Crystal, Symmetry, Case, Method, Remark, Result, experiment
Ba2Cu3Se2O2, "I4/mmm, tetragonal", -, r2SCAN meta-GGA, without LO-TO splitting, highest Γ-point phonon frequency 416 1/cm, -
HfMo3S4Te2Se2, Cm, -, DFT (PBEsol), -, density of states N(E) averaged over approximately EF ± 0.4 eV 0.414 states/eV per atom; mixing energy relative to Hf2S2TeSe and Mo2S2TeSe in the Imm2 structure 25.84 meV atom⁻¹, -
SrMg2Au, "Cmcm, orthorhombic", "(1 1 0) facet, 16.4 Å film", MACE-MPA-0 (machine-learned potential), -, specific surface energy 0.63 J m-2, -
Tl2PdHg2Cl8, "C2/m, monoclinic", "Cd dopant on a Tl site, 1 in 4", DFT (PBEsol), -, "a 11.21 Å; length of lattice vector b 6.737 Å; c 9.644 Å; doped-site bond distance d_avg, averaged over the 10 nearest neighbours 3.251 Å; relative change in volume per atom 1.294 %", -
NbAu, "Cmme, orthorhombic", "(1 0 0) facet, 3.6 Å film", r2SCAN meta-GGA, -, avg. NN distance rNN 2.747 Å; height difference between the highest and lowest nuclei in the film 1.917 Å; minimum nearest-neighbour distance 2.698 Å, -
Ti4MoIr3, "I4/mmm, tetragonal", -, DFT (PBEsol), -, V/N 14.6 Å³/atom, -
AlB2-type YSi2, -, "(10-11) facet, 10.4 Å film", r2SCAN meta-GGA, -, avg. NN distance rNN 2.546 Å; height difference between the highest and lowest nuclei in the film 8.858 Å; minimum nearest-neighbour distance 2.336 Å, -
LTO La2CuO4, -, -, r2SCAN+D3(BJ), -, density of states N(E) averaged over approximately EF ± 0.4 eV 0.137 states/eV per atom, -
ScSbSe, P4/nmm, "(110) surface, 13.4 Å film", r2SCAN meta-GGA, -, work function Φ 3.90 eV, -
Nb2V3Al, "P63/mmc, hexagonal", "(10-10) facet, 4.2 Å film", HSE06 hybrid DFT, doubtful: it includes the strain energy of another functional's geometry, specific surface energy 2.63 J m-2, -
K2Mo3As3, "P-6m2, hexagonal", "Ge dopant on an As site (site 1 of 2), 1 in 12", MACE-MPA-0 (machine-learned potential), -, substitutional energy 1.00 eV, -
stishovite (SiO2), -, "(0 0 1) facet, 9.4 Å film", HSEsol, doubtful: it includes the strain energy of another functional's geometry, specific surface energy 3.15 J m-2, SiO2 (amorphous): mean surface energy = 0.27 J/m² (surface enthalpy)
ordered Mg0.5Cd0.5S, "Pna21, orthorhombic", "(0 1 0) facet, 4.1 Å film", HSE12, -, calculated Eg (direct) 4.336 eV, -
LaAg6Al2, P4/mmm, "neutral Ag vacancy (14-fold site), 36-atom cell", r2SCAN meta-GGA, -, average outward movement of the atoms coordinating the defect site -0.037 Å; displacement d_max of the most displaced host atom 0.090 Å, -
TiNbCoSi2, C2/m, -, HSE06 hybrid DFT, -, density of states N(E) averaged over approximately EF ± 0.4 eV 0.393 states/eV per atom, -
MgZn2Se2Te, "P3m1, trigonal", "Bi dopant on a Se site (site 4 of 4), 1 in 12", DFT (PBEsol), doubtful, calculated largest energy gap near the Fermi level 0.527 eV, -
ordered Sn0.375Si0.625, "P-4m2, tetragonal", "neutral vacancy on the Si sublattice (next to 2 Si and 2 Sn), 32-atom cell", DFT (PBEsol), -, calculated energy separation between the highest filled and lowest empty states 0.000 eV, -
LaScLu2S6, Pmn21, -, PET-OMAD-S (machine-learned potential), -, V/N 22.2 Å³/atom, -
ordered Ge0.5Si2.5C, "P3m1, trigonal", -, DFT (PBEsol), -, density of states N(E) averaged over approximately EF ± 0.2 eV 0.264 states/eV per atom, -
La4Ti3O12, "R-3, rhombohedral", -, DSH, -, calculated bandgap energy 5.51 eV, "band gap = 3.9 eV (powder, diffuse reflectance)"
Zr2V3Cr, "R-3m, rhombohedral", "Hf dopant on a Zr site, 1 in 8", r2SCAN+SOC, -, density of states N(E) averaged over approximately EF ± 0.4 eV 1.312 states/eV per atom, -
stannite Cu2HgSiTe4, -, "Cd dopant on a Hg site, 1 in 5", DFT (PBEsol), -, calculated energy separation between the highest filled and lowest empty states 0.120 eV, -
Pt4Ni5, I4/mmm, "(100) surface, 7.8 Å film", HSEsol, "doubtful: the cells may be in different spin or electronic states, so their differences needn't come from the stated change", density of states N(E) averaged over approximately EF ± 0.2 eV 0.260 states/eV per atom; near-EF spin polarization -17.98 %; maximum spin magnetic moment on a single atom 1.289 Bohr magnetons, -
Ga2AlPAs2, "Imm2, orthorhombic", -, DFT (PBEsol), -, "speed of sound (longitudinal, polycrystalline) 5.534 km s⁻¹; polycrystalline shear wave velocity 3.180 km s⁻¹; Debye temperature from elastic constants 375.9 K", -
Mg3Pb4Se7, "C2/m, monoclinic", -, PET-OMAD-S (machine-learned potential), -, lowest zone-centre optic mode frequency (negative when imaginary) 39.69 1/cm, -
MgVO3, "Cmcm, orthorhombic", "Se dopant on an O site (2-fold site), 1 in 18", r2SCAN meta-GGA, -, net spin magnetization integrated over the cell 6 Bohr magnetons; maximum spin magnetic moment on a single atom 0.974 Bohr magnetons, -
Ra2FeTaO6, "Fm-3m, cubic", "neutral vacancy on the O sublattice, 40-atom cell", r2SCAN+rVV10, not the ground state, net spin magnetization integrated over the cell 18 Bohr magnetons; maximum spin magnetic moment on a single atom 3.996 Bohr magnetons, -
Zr4AlAs, "P4/mcc, tetragonal", "(1 0 1) facet, 4.2 Å film", HISS, -, work function Φ 3.74 eV, -
SrAuP, "I41md, tetragonal", "(1 0 0) facet, 6.4 Å film", rev-vdW-DF2, doubtful: it includes the strain energy of another functional's geometry, specific surface energy 1.07 J m-2, -
Ga7N3As4, R3, -, DFT (PBEsol), -, directionally averaged hole effective mass (harmonic mean) 0.765 mₑ, -
CsLiCdO2, "P-1, triclinic", "(0 1 0) facet, 22.5 Å film", SCAN+rVV10, -, calculated bandgap energy 1.76 eV, -
ordered InP0.25As0.25Sb0.5, "P3m1, trigonal", "(11-20) facet, 6.6 Å film", HISS+SOC, -, valence band maximum below the vacuum level 5.47 eV, -